Simulation summary

crystal & symmetry & case & functional & remark & result & experimental value \\
\hline
FeCo₃Si₂ & Cm & Cm order with 38% unlike pairs & r2SCAN & doubtful: the cell isn't fully relaxed & volume 10.7 Å³ per atom & - \\
Ga4N2PAs & P3m1 & P3m1 order with 20% unlike pairs & GAM & doubtful: it includes the strain energy of another functional's geometry & energy relative to the P3m1 order with 40% unlike pairs -17.47 meV/atom & - \\
Cs₂RbRhO₆ & Fm-3m & +2% biaxial strain in the (001) plane & SevenNet-0 (machine-learned potential) & - & energy relative to the unstrained cell 2.334 meV/atom; mean in-plane stress, positive in tension 0.826 GPa & - \\
MoO₃ & P6/mmm & - & r2SCAN & - & volume 10.6 Å³ per atom & MoO3 (Pnma): volume 12.69 Å³/atom (diffraction) \\